Calculated properties

PW91 gives GeScInTe4 (space group Cmme, orthorhombic) (remark: doubtful: it includes the strain energy of another functional's geometry) an energy relative to the I-4m2 order of -5.847 meV/atom.
PET-MAD-S 1.6 (machine-learned potential) gives hafnium monosilicide (space group P63/mmc, hexagonal) (started as wurtzite) a volume of 24.0 Å³/atom. In the lab, HfSi (Pnma) shows a volume of 16.97 Å³/atom (diffraction).
DFT (PBEsol) gives TaW2N3 (space group P-6m2, hexagonal) (+1% uniaxial strain along [0001]) a calculated band gap of 0.00 eV.
DFT (PBEsol) gives Ga4N3As (space group P3m1, trigonal) a volume of 13.7 Å³/atom.
DFT-LDA predicts that AgCu5Sn2 (space group Pm, monoclinic) (+1.6% uniaxial strain along [001]) has a longest distance from Sn to its first shell of neighbours of 2.924 Å and a mean transverse strain of -0.656 %.
DFT (r2SCAN) gives BaSrZrNbO6 (space group F-43m, cubic) a formation energy of -3.37 eV/atom.
DFT (PBE) predicts that CuAgAl (space group Pmmm, orthorhombic) (remark: doubtful: it includes the strain energy of another functional's geometry) has a formation energy of 0.26 eV/atom.
DFT (r2SCAN) predicts that MnMg2In (space group Fm-3m, cubic) has a bulk modulus of 49 GPa.
DFT (PBEsol) predicts that Sc2O2Se (space group I4/mmm, tetragonal) (at 5 GPa) has a mean electron effective mass of 3.07 m_e.
PET-MAD-S 1.6+D3(BJ) (machine-learned potential) gives ordered MoS1.25Se0.75 (space group Pm, monoclinic) (+0.8% biaxial strain in the (001) plane) an energy relative to the unstrained cell of 1.806 meV/atom and a mean in-plane stress, positive in tension of 1.871 GPa.
MACE-MPA-0 (machine-learned potential) gives Mg3Hg5S7Se (space group P3m1) a bulk modulus of 49 GPa.
DFT (r2SCAN) predicts that fluorite-type silicon dioxide has an energy relative to the C2221 structure of 1345 meV/atom.
optB88-vdW gives titania(B) (space group C2/m, monoclinic) (+2.4% biaxial strain in the (010) plane) (remark: doubtful) a hole mass (harmonic mean over directions) of 2.774 m_e. In experiments on unstrained TiO2 (anatase, I41/amd), the hole mass is 0.8 m_e.
DFT (PBEsol) gives Ga2PN (space group P-4m2, tetragonal) (at 4 GPa) a volume of 14.9 Å³/atom.
DFT (PBE) predicts that NaTaS3 (space group R3c, rhombohedral) (remark: doubtful) has a mean electronic relative permittivity of 11.64 and a long-wavelength refractive index (mean over directions) of 3.412.
DFT (PBE) gives CaPdF6 (space group R-3) a lowest optical phonon at the zone centre (negative if imaginary) of 88.92 cm⁻¹, a mean electronic relative permittivity of 2.606 and a long-wavelength refractive index (mean over directions) of 1.614.